Compound; Space group; Case; expt.; Theory; Remark; Result
β-Li3PO4; Pmn21; -2% uniaxial strain along [100]; unstrained Li3PO4 (Pmn21): volume 9.72 Å³/atom (diffraction); DFT (LDA); -; volume 9 Å³/atom
MnCr2GeSe6; R3; -; -; MACE-MPA-0 (machine-learned potential); -; energy of formation -0.4 eV/atom
CdBi2S4; R-3m; -; -; rev-vdW-DF2; without LO-TO splitting; top optical phonon 261 cm-1
ZrTi5S8; Cmmm; -1.5% uniaxial strain along [001]; -; DFT-r2SCAN; -; "longest distance from Ti to its first shell of neighbours 2.505 Å; mean transverse strain 0.451 %"
Ba6FeCoC8; P-1; -; -; AM05; doubtful: it includes the strain energy of another functional's geometry; energy of formation 0.1 eV/atom
Au2HfS2Se; C2/m; -; -; PET-OMAD-S (machine-learned potential); without LO-TO splitting; top optical phonon 398 cm-1
Mn2Co21B6; Fm-3m; -1.5% (001) biaxial strain; -; DFT-PBEsol; -; computed band gap 0.0 eV
InAl7As8; Pmm2; -; -; PET-OMAD-S (machine-learned potential); -; volume 23 Å³/atom
InAl5SbAs5; Pmm2; -; -; DFT-HSE06; -; "computed smallest direct gap 1.401 eV; hole mass (harmonic mean over directions) 0.366 m_e"
Hf2Cu2GeSiSb2; P-4m2; -; -; DFT-r2SCAN; -; bulk modulus 110 GPa
TaFe2B; Cmcm; -; -; DFT-PBEsol; -; volume 11 Å³/atom
hcp elemental cadmium; P6_3/mmc; -; volume 21.59 Å³/atom (diffraction); DFT-PBEsol; doubtful: it relaxed to a cell whose proportions differ from the given one's by over 8%; volume 21 Å³/atom
In2Ga3P5; Imm2; -; -; mBEEF; -; mean electron mass 0.11 m_e
Hf2TaCo9; R-3m; +2.25% biaxial strain in the (0001) plane; -; LAK; -; density of states within about 0.4 eV of the Fermi level 1.357 states/eV per atom
NbRh2Fe; P4/mmm; -; -; SevenNet-0 (machine-learned potential); -; volume 15 Å³/atom
Au2Si; Fm-3m; -; -; BLYP; -; "density of states within about 0.2 eV of the Fermi level 0.402 states/eV per atom; mean Fermi velocity 10.44 10⁵ m/s; shear modulus (Hill average) 19.26 GPa; Young's modulus (Hill average) 53.82 GPa; elastic constant C11 117.5 GPa; elastic constant C12 72.17 GPa"